Calculated properties

ordered SiS<sub>0.5</sub>Se<sub>1.5</sub> in #5 was studied in MACE-MPA-0 (machine-learned potential), where its volume equals 26.5 Å³ per atom.

In the lab, unstrained Mg2Ni (P6222) shows a volume of 17.25 Å³/atom (diffraction). hexagonal Mg<sub>2</sub>Ni (-1.2% biaxial strain in the (11-20) plane) was studied in EAM (force field) (remark: doubtful: it relaxed to a cell whose proportions differ from the given one's by over 8%), where its volume equals 19.0 Å³ per atom.

ordered In<sub>0.25</sub>Ga<sub>0.25</sub>Al<sub>0.5</sub>N in #156 was studied in LDA, where its volume equals 11.7 Å³ per atom.

When unstrained BaTiO3 (Pm-3m) is measured, the volume is 13.61 Å³/atom (diffraction). cubic BaTiO3 in Pm-3m (-1% biaxial strain in the (111) plane) was studied in PET-MAD-S 1.6 (machine-learned potential), where its volume equals 12.6 Å³ per atom.

Experimentally, unstrained Ba4Sb2O (I4/mmm) has a volume of 33.55 Å³/atom (diffraction). Within GGA-PBE, anti-K2NiF4-type Ba<sub>4</sub>Sb<sub>2</sub>O (+1.5% uniaxial strain along [110]) is found to have a volume of 37.0 Å³ per atom.

Within PET-OMAD-S (machine-learned potential), NaAlTe<sub>2</sub> in #140 is found to have a volume of 28.0 Å³ per atom.

Hf<sub>2</sub>Si<sub>3</sub>N<sub>5</sub> in #139 was studied in GGA-PBEsol, where its volume equals 10.2 Å³ per atom.

ordered Sn<sub>0.5</sub>Ge<sub>0.5</sub>O<sub>2</sub> in #65 was studied in LDA, where its volume equals 10.5 Å³ per atom.

K<sub>3</sub>RbSeTe<sub>4</sub> in #160 was studied in GGA-PBE, where its volume equals 43.7 Å³ per atom.

CaMgTa<sub>2</sub>N<sub>4</sub> in #119 (-1.5% biaxial strain in the (001) plane) was studied in PET-OMat-S (machine-learned potential), where its volume equals 10.9 Å³ per atom.

Within MACE-MPA-0 (machine-learned potential), PtPdSi<sub>2</sub> in #31 (at 12 GPa) is found to have a volume of 14.1 Å³ per atom.

Pb<sub>3</sub>HfNb<sub>2</sub>O<sub>9</sub> in #65 was studied in PET-OMat-S (machine-learned potential), where its volume equals 14.1 Å³ per atom.

SnGeSi in #8 (-1.6% biaxial strain in the (001) plane) was studied in GFN1-xTB (tight binding), where its volume equals 25.4 Å³ per atom.

KLaHf<sub>2</sub>O<sub>6</sub> in #38 (at 8 GPa, started as Amm2) was studied in GGA-PBEsol, where its volume equals 13.0 Å³ per atom.

As measured, ScN (Fm-3m) has a volume of 10.94 Å³/atom (diffraction). Within LDA, cubic ScN is found to have a volume of 10.8 Å³ per atom.

In the lab, CsF (Fm-3m) shows a volume of 27.11 Å³/atom (diffraction). rocksalt CsF was studied in PET-OMat-S (machine-learned potential), where its volume equals 28.6 Å³ per atom.

ordered Si<sub>0.5</sub>Sn<sub>0.5</sub> in #221 was studied in GGA-PBE, where its volume equals 22.1 Å³ per atom.

TiSi2O6 in C2 (-3% biaxial strain in the (001) plane) was studied in rigid-ion Morse (force field), where its volume equals 13.6 Å³ per atom.

Cd<sub>3</sub>Be<sub>3</sub>SSe<sub>5</sub> in #156 was studied in PBE+D3, where its volume equals 22.0 Å³ per atom.

Within r2SCAN+rVV10, ordered CsPbCl<sub>1.5</sub>I<sub>1.5</sub> in #115 (at 3 GPa) is found to have a volume of 38.5 Å³ per atom.

Within r²SCAN, YNb in #187 is found to have a volume of 23.7 Å³ per atom.

Measurements on unstrained SnO2 (P42/mnm) find a volume of 11.92 Å³/atom (diffraction). cassiterite (SnO<sub>2</sub>) (+1.5% uniaxial strain along [100]) was studied in rigid-ion Morse (force field), where its volume equals 12.0 Å³ per atom.

In experiments on TaC (Fm-3m), the volume is 11.04 Å³/atom (diffraction). Within r²SCAN, WC-type TaC is found to have a volume of 11.5 Å³ per atom.

CoAg in #166 was studied in LDA, where its volume equals 13.3 Å³ per atom.